First-principles data

Task: estimate the MACE-MPA-0 (machine-learned potential) result for Si5GeSn4 [R3m] (at 2 GPa) (remark: without LO-TO splitting).
Answer: top zone-centre optical mode 420 1/cm

Task: estimate the optB88-vdW result for Cl6Cs2IrLi [Fm-3m, No. 225] (remark: doubtful: it includes the strain energy of another functional's geometry).
Answer: formation enthalpy -1.65 eV per atom

Task: estimate the DFT-LDA result for Ag2CdS4Ti [I-4, No. 82] (remark: doubtful: it includes the strain energy of another functional's geometry).
Answer: formation enthalpy -0.67 eV per atom

Task: estimate the r2SCAN+SOC result for MgPd2SrZn2 [P-3m1, No. 164].
Answer: formation enthalpy -0.55 eV per atom

Q: What does r2SCAN+D4 give for BrClH2Na4O2 [Pm, No. 6]?
A: The maximum phonon frequency at Γ (simulation cell) is 3771 1/cm and the energy relative to the composition-weighted average of Na2HOBr and Na2HOCl in their P21/m forms is 3.472 meV/atom.

Task: estimate the r²SCAN result for LaOsSi3 [I4mm, No. 107] (-1% (001) biaxial strain).
Answer: DOS within ~0.2 eV of E_F 0.352 states/eV per atom, strain energy 2.477 meV/atom and average in-plane normal stress (+ tensile, − compressive) -2.244 GPa

Q: What does GGA-PBEsol give for Y2Ir3Cu [R-3m]?
A: The theoretical density is 13.30 g/cm3, the mean NN distance is 2.709 angstrom, the lattice parameter a is 5.361 angstrom, the unit-cell parameter c is 12.31 angstrom and the average distance from the Ir site to its 6 nearest neighbors is 2.644 angstrom.

Q: What does PET-OMAD-S+D3(BJ) (machine-learned potential) give for AuCuI2 [P-4m2, No. 115]?
A: The mean atomic volume is 28.2 Å³/atom.

Q: What does HISS give for AsLaO6Pt [P312, No. 149] (remark: without LO-TO splitting)?
A: The top zone-centre optical mode is 770 1/cm.

Task: estimate the GGA-PBEsol result for As2CdRb2Sr [P-4m2, No. 115] (remark: without LO-TO splitting).
Answer: top zone-centre optical mode 193 1/cm

Task: estimate the GGA-PBEsol result for La6S2Sb3Se [C2/m, No. 12].
Answer: mean atomic volume 29.8 Å³/atom

Task: estimate the DFT-LDA result for La2N2Ni [I4/mmm, No. 139].
Answer: mean atomic volume 16.3 Å³/atom

Q: What does HISS give for F5Mo [C2/c, No. 15]?
A: The maximum spin magnetic moment on a single atom is 0.598 μ_B.

Task: estimate the PET-MAD-S 1.6+D3(BJ) (machine-learned potential) result for ordered HfS1.5Se0.5 [Pm, No. 6] (-2.25% biaxial strain in (100), no Poisson relaxation) (remark: without LO-TO splitting).
Answer: top zone-centre optical mode 331 1/cm

Q: What does G0W0+BSE give for γ-CdH2O2 (+1% (001) biaxial strain)?
A: The refractive index at 589 nm including excitonic effects is 1.903.
As measured, unstrained CdH2O2 (P-3m1) has a refractive index of 1.7 (at 589 nm, along c).

Q: What does SCAN give for AsPdY [P-6m2, No. 187] (remark: doubtful: it includes the strain energy of another functional's geometry)?
A: The formation enthalpy is -1.32 eV per atom.

Task: estimate the MS-PBEl result for TiPd4 [I4/m].
Answer: DOS within ~0.4 eV of E_F 0.877 states/eV per atom

Task: estimate the PET-OMAD-S (machine-learned potential) result for Cu2NaTe2Tl [P-3m1, No. 164].
Answer: formation enthalpy -0.26 eV per atom

Task: estimate the HSE result for HO3ScSr2 [I4mm, No. 107].
Answer: calculated lowest direct bandgap 5.716 eV

Task: estimate the DFT-LDA result for Mg2Sc2Pt3 [R-3m].
Answer: DOS within ~0.2 eV of E_F 0.541 states/eV per atom

Q: What does SCAN give for HMg2N [R-3m, No. 166]?
A: The calculated bandgap is 2.57 eV.

Task: estimate the GGA-PBEsol result for CoCs2FS2 [P-3m1, No. 164] (under uniaxial strain of +2.25% in the [0001] direction, other dimensions fixed) (remark: without LO-TO splitting).
Answer: top zone-centre optical mode 329 1/cm

Q: What does r²SCAN give for ordered Sn0.375Si0.625 [R3m, No. 160]?
A: The theoretical density is 4.094 g/cm3, the mean NN distance is 2.479 angstrom, the lattice parameter a is 4.115 angstrom, the unit-cell parameter c is 41.20 angstrom and the average distance from the Sn site to its 4 nearest neighbors is 2.645 angstrom.

Task: estimate the GGA-PBEsol result for TaNbV2C2 [P3m1].
Answer: mean atomic volume 12.2 Å³/atom

Task: estimate the r2SCAN+rVV10 result for Bi3AsTe6 [R3m] (remark: doubtful: it includes the strain energy of another functional's geometry).
Answer: formation enthalpy -0.18 eV per atom

Q: What does HSE give for NaSrScF6 [P312]?
A: The theoretical density is 3.166 g/cm3, the lattice parameter a is 5.640 angstrom and the unit-cell parameter c is 5.132 angstrom.

Q: What does SevenNet-0 (machine-learned potential) give for KNaO2Zn [C2/c, No. 15]?
A: The mean atomic volume is 15.8 Å³/atom.
Measurements on KNaO2Zn (P21/c) find a volume of 15.13 Å³/atom (diffraction).

Q: What does DFT-LDA give for 2H-WSe2 [P63/mmc] (+3% shear strain between [11-20] and [0001]) (remark: without LO-TO splitting)?
A: The top zone-centre optical mode is 310 1/cm.
When unstrained WSe2 (P63/mmc) is measured, the highest zone-centre phonon is 310 cm⁻¹ (resonant Raman scattering).

Q: What does GGA-PBEsol give for Ag2AlBaMg [I-4m2, No. 119]?
A: The C33 is 61.58 GPa, the C44 is 23.11 GPa, the orientationally averaged unscreened plasma frequency is 4.757 eV, the ω_p (basal plane) is 5.268 eV, the c-axis Drude plasma frequency is 3.519 eV and the ρ_0λ averaged over transport directions is 14.71 10⁻¹⁶ Ω m².

Task: estimate the r²SCAN result for IrMo2 [P-6m2, No. 187].
Answer: DOS within ~0.2 eV of E_F 0.840 states/eV per atom

Task: estimate the rMS-RPBEl result for AgPdZr4 [Cmmm, No. 65].
Answer: mean atomic volume 20.7 Å³/atom

Q: What does PET-MAD-S 1.6 (machine-learned potential) give for YRhC2 [Amm2] (-1% uniaxial strain along [010])?
A: The mean atomic volume is 13.3 Å³/atom.